formula & space group & functional & remark & ratio of bulk modulus to shear modulus & longitudinal elastic wave velocity (v$_{l}$) [km/s] & transverse sound velocity [km/s] & average sound velocity [km/s] & Debye temperature [K] & κ$_{L}$,min [W m-1 K-1] & experiment \\
\hline
Hf3N4 & R-3m & r2SCAN & - & 3.12 & 5.24 & 2.48 & 2.79 & 363 & 1.1 & - \\
La2AgAl & P4/mmm & r2SCAN & metallic, and in good metals electrons carry most of the heat & 2.10 & 3.68 & 1.99 & 2.22 & 218 & 0.47 & - \\
Ta$_{5}$CrMn$_{4}$ intermetallic & No. 123 & r2SCAN & metallic, and in good metals electrons carry most of the heat & 2.01 & 5.42 & 2.97 & 3.31 & 406 & 1.1 & - \\
AuAsO$_{3}$ & No. 12 & r2SCAN & - & 2.77 & 4.64 & 2.29 & 2.57 & 327 & 0.94 & - \\
ScFe$_{6}$Al$_{6}$ intermetallic & No. 71 & r2SCAN & metallic, and in good metals electrons carry most of the heat & 1.44 & 6.99 & 4.20 & 4.65 & 578 & 1.5 & - \\
francium sodium thallium fluoride (Fr$_{2}$NaTlF$_{6}$) & No. 225 & r2SCAN & - & 1.96 & 3.03 & 1.67 & 1.86 & 208 & 0.50 & - \\
ordered LaGa$_{1.5}$Al$_{2.5}$ & No. 115 & r2SCAN & metallic, and in good metals electrons carry most of the heat & 2.54 & 4.75 & 2.42 & 2.71 & 293 & 0.71 & - \\
MgRhAu$_{2}$ intermetallic & No. 123 & r2SCAN & metallic, and in good metals electrons carry most of the heat & 2.75 & 4.06 & 2.01 & 2.26 & 266 & 0.71 & - \\
Mn5Co6As & Immm & r2SCAN & metallic, and in good metals electrons carry most of the heat & 1.78 & 6.52 & 3.70 & 4.11 & 541 & 1.5 & - \\
Cu$_{4}$AuZn$_{4}$ intermetallic & No. 139 & r2SCAN & metallic, and in good metals electrons carry most of the heat & 3.51 & 4.32 & 1.96 & 2.21 & 280 & 0.83 & - \\
α-tetraphosphorus tetrasulfide & - & r²SCAN+rVV10 & - & 1.68 & 3.18 & 1.83 & 2.03 & 212 & 0.47 & - \\
TiV$_{4}$Al intermetallic & No. 65 & r2SCAN & metallic, and in good metals electrons carry most of the heat & 1.77 & 6.54 & 3.71 & 4.13 & 500 & 1.3 & - \\
Ga$_{5}$As$_{3}$S$_{3}$ & No. 25 & r2SCAN & - & 1.68 & 4.56 & 2.63 & 2.92 & 306 & 0.68 & - \\
BaRuAl$_{4}$ intermetallic & No. 51 & r2SCAN & metallic, and in good metals electrons carry most of the heat & 1.69 & 4.76 & 2.74 & 3.04 & 324 & 0.73 & - \\
barium iron hafnium oxide (Ba$_{2}$FeHfO$_{6}$) & No. 225 & r²SCAN+U & metallic, and in good metals electrons carry most of the heat & 2.06 & 5.80 & 3.15 & 3.51 & 440 & 1.2 & - \\
SrY5S6 & C2/m & r2SCAN & metallic, and in good metals electrons carry most of the heat & 1.83 & 5.85 & 3.29 & 3.66 & 389 & 0.88 & - \\
tetragonal potassium azide & No. 140 & r2SCAN & - & 1.74 & 4.57 & 2.61 & 2.90 & 340 & 0.85 & - \\
magnesium hexafluoroarsenate & No. 2 & r²SCAN+rVV10 & - & 1.31 & 3.77 & 2.32 & 2.56 & 335 & 0.91 & - \\
Hf3Cu4 & I4/mmm & r2SCAN & metallic, and in good metals electrons carry most of the heat & 2.34 & 4.33 & 2.26 & 2.52 & 299 & 0.78 & - \\
Nb6MnGa2 & P-62m & r2SCAN & metallic, and in good metals electrons carry most of the heat & 2.22 & 5.67 & 3.01 & 3.36 & 391 & 0.99 & - \\
LaMgRhIn$_{3}$ intermetallic & No. 51 & r2SCAN & metallic, and in good metals electrons carry most of the heat & 1.89 & 4.16 & 2.32 & 2.58 & 271 & 0.61 & - \\
platinum aluminum tantalum oxide (PtAlTaO$_{6}$) & No. 102 & r2SCAN & - & 2.24 & 6.71 & 3.55 & 3.97 & 540 & 1.6 & - \\
barium nickel plutonium sulfide (BaNiPu$_{2}$S$_{4}$) & No. 63 & r2SCAN & - & 1.81 & 4.02 & 2.27 & 2.53 & 264 & 0.59 & - \\
cubic Laves phase Au$_{2}$Pb & - & r2SCAN & metallic, and in good metals electrons carry most of the heat & 4.30 & 2.86 & 1.21 & 1.36 & 146 & 0.38 & Au2Pb (Pbcn): Debye temperature 140 K (from the low-temperature heat capacity, on a single crystal) \\